| Formula | Space group | System | Functional | Remark | Result | observed |
|---|---|---|---|---|---|---|
| TaWMoAs3 | P3m1 | - | r2SCAN meta-GGA | - | formation energy -0.25 eV atom⁻¹ | - |
| face-centered cubic Ag | - | - | DFT (PBEsol) | - | ⟨v_F⟩ 14.12 10⁵ m/s; ħω_p (directional average) 9.206 eV; direction-averaged ρλ 8.345 10⁻¹⁶ Ω m² | plasma energy 8.88 eV (Drude fit to reflectance) |
| AlMoC2 | P-6m2 | on the lattice of AlNbC2 | DFT (PBEsol) | - | phonon-limited in-plane resistivity ρ_ab at 300 K 19.40 micro-ohm cm; c-axis electron-phonon resistivity at 300 K 36.52 micro-ohm cm; electron mean free path λ (300 K) 8.353 nm | - |
| cubic LuH2 | - | at 8 GPa | r2SCAN meta-GGA | - | mean atomic volume 9.7 Å³/atom | LuH2 (Fm-3m) at ambient pressure: volume 10.62 Å³/atom (diffraction) |
| CuAu-ordered InGaP2 | - | - | DFT-LDA | - | mean atomic volume 22.2 Å³/atom | - |
| GaAlN2 | P3m1 | on the lattice of InAlN2 | revTPSS | - | harmonic mean of the directional hole effective masses 0.414 m_0 | - |
| hexagonal Li3P | P63/mmc | +0.5% biaxial strain in the (11-20) plane | DFT (PBEsol) | - | bulk modulus 40 GPa | Li3P (hexagonal Na3As-type, P63/mmc): bulk modulus 30 GPa (powder, 300 K, XRD pressure-volume data) |
| lonsdaleite Si | - | - | WC | without LO-TO splitting | ω_max(Γ) 512 cm^-1 | highest zone-centre phonon 516 cm⁻¹ (4-layer polytype, powder, Raman at room temperature) |
| hexagonal WC | P-6m2 | - | SevenNet-0 (machine-learned potential) | - | mean atomic volume 10.6 Å³/atom | volume 10.38 Å³/atom (diffraction) |
| cubic ZnSe | - | -2% biaxial strain in the (001) plane | HSE06@PBE | - | calculated smallest direct gap 2.404 eV | unstrained ZnSe (F-43m): band gap 2.82 eV |
| α-GeTe | - | +1.5% biaxial strain in the (0001) plane | DFT (PBEsol) | - | bulk modulus 41 GPa | unstrained GeTe (R3m): bulk modulus 49.9 GPa |
| stishovite (SiO2) | P4_2/mnm | -2.4% uniaxial strain along [110] | non-SCC DFTB (tight binding) | - | elastic strain energy 9.247 meV/atom; longitudinal stress in uniaxial tension (+) or compression (−) -17.01 GPa | - |
| WNb2CN2 | P-6m2 | - | r2SCAN meta-GGA | - | N(E) within ~0.2 eV of E_F 0.233 states/eV per atom; Hill-averaged shear modulus G_H 198.1 GPa; Hill-averaged Young's modulus 494.2 GPa; C11 575.6 GPa; C12 249.9 GPa; C13 149.9 GPa | - |
| antifluorite Na2Se | - | +2% biaxial strain in the (110) plane | DFT-LDA | - | elastic strain energy 3.383 meV/atom; direction-averaged in-plane stress σ_ip (positive for tension) 1.052 GPa | - |
| ferroelectric NaNO2 | - | - | r2SCAN meta-GGA | - | b-axis lattice constant 5.384 Å; c-axis lattice parameter 5.497 Å; density 2.240 g/cm³; mean nearest-neighbour distance 1.556 Å; longest center-to-vertex distance in the Na coordination polyhedron 2.549 Å | a = 3.665, b = 5.358, c = 5.67 Å (diffraction, on the paper's own axes), density 2.168 g/cm³ (body-centered orthorhombic) |
| KTaO3 | Pm-3m | +2.4% biaxial strain in the (001) plane | r2SCAN meta-GGA | - | calculated smallest direct gap 3.087 eV | unstrained KTaO3 (Pm-3m): smallest direct gap 4.35 eV (single crystal, spectroscopic ellipsometry) |